crystal	space group	case	theory	cell volume per atom [Å^3/atom]	observed
orthorhombic cobalt palladium silicide CoPd₂Si₆	Immm	pressure: 2.5 GPa	r2SCAN meta-GGA	14.4	-
alpha-quartz SiO2	P3221	-1.2% biaxial strain in the (10-10) plane	non-SCC DFTB (tight binding)	12.0	unstrained SiO2 (P3221): volume 12.56 Å³/atom (diffraction)
baddeleyite TiO₂	-	pressure: 10 GPa	PET-MAD-S 1.6 (machine-learned potential)	9.2	TiO2 (P21/c) at ambient pressure: volume 8.68 Å³/atom (diffraction)
t-HfO₂	-	pressure: 5 GPa	MACE-MPA-0+D3(BJ) (machine-learned potential)	10.7	HfO2 (P21/c) at ambient pressure: volume 11.53 Å³/atom (diffraction)
2H-MoSe₂	-	-	rev-vdW-DF2	20.5	-
body-centered cubic Ru	-	-	DFT (PBEsol)	13.7	Ru (P63/mmc): volume 13.55 Å³/atom (diffraction)
rutile SnO₂	-	pressure: 5 GPa	rigid-ion Morse (force field)	11.7	SnO2 (P42/mnm) at ambient pressure: volume 11.91 Å³/atom (diffraction)
zinc-blende SiGe	F-43m	-	AM05	21.3	-
trigonal lanthanum yttrium oxide LaYO₃	P-3m1	-	PET-OMAD-S (machine-learned potential)	14.7	-
rhombohedral Hg₂SSe	R3m	-	r2SCAN meta-GGA	27.9	-
rhombohedral RuNi intermetallic	R-3m	(0001) biaxial strain, ε = +3%	optB88-vdW	13.1	-
orthorhombic LuCu₆Al₆ intermetallic	Immm	(001) biaxial strain, ε = -1.6%	PET-OMat-S (machine-learned potential)	14.1	-
Li2Mn2Ge2O7	Ama2	-	PBE+U	14.6	-
Ga3P2As	P3m1	-	DFT (PBEsol)	20.9	-
trigonal Zn₃Pb₃SSe₅	P3m1	-	PET-OMAD-S (machine-learned potential)	28.0	-
YSc2Ga3N6	C2	-	DFT (PBEsol)	10.9	-
hexagonal GeO₂	P6₃/mmc	-	r2SCAN meta-GGA	20.8	GeO2 (P42/mnm): volume 9.20 Å³/atom (diffraction)
tetragonal hafnium titanium oxide HfTiO₄	I-4m2	pressure: 10 GPa	SevenNet-0 (machine-learned potential)	12.3	-
orthorhombic Al₄PAs₃	Pmm2	(001) biaxial strain, ε = +2%	CHGNet 0.3.0 (machine-learned potential)	22.9	-
tetragonal neodymium aluminum germanide NdAlGe	I4₁md	-	PET-OMat-S (machine-learned potential)	22.5	-
trigonal lanthanum scandium aluminum oxide LaScAl₂O₆	P-3m1	(10-10) biaxial strain, ε = -0.5%	r2SCAN meta-GGA	11.8	-
tetragonal barium hafnium titanium oxide Ba₃HfTi₂O₉	P4/mmm	-	r2SCAN meta-GGA	13.4	-
SnSi5C6	P3m1	-	DFT (PBE)	11.4	-
MgZnSi2N4	P21	+1.5% biaxial strain in the (001) plane	PET-OMAD-S (machine-learned potential)	10.7	-
tetragonal lead tin selenide PbSn₄Se₅	I4/mmm	+1.5% [100] uniaxial strain	PET-OMAD-S (machine-learned potential)	26.8	-
rhombohedral GeSi₄	R3m	-2.25% [11-20] uniaxial strain	CHGNet 0.3.0 (machine-learned potential)	20.9	-
CdY₂S₄ thiospinel	-	(001) biaxial strain, ε = -1.5%	r2SCAN meta-GGA	25.1	-
monoclinic VOF₃	P2₁/c	-	PBE+D3(BJ)	13.9	volume 13.02 Å³/atom (183 K, diffraction)
MgAgAs-type SnAuLu	-	-	r2SCAN meta-GGA	24.0	volume 23.58 Å³/atom (diffraction)
trigonal Ti₂S₃Se	P3m1	-	PBE+D3(BJ)	19.2	-
orthorhombic potassium tantalum bismuth oxide K₂TaBiO₆	Amm2	-	MACE-MPA-0 (machine-learned potential)	14.5	-
cubic scandium tin nitride Sc₃SnN	Pm-3m	-	DFT (PBEsol)	17.1	-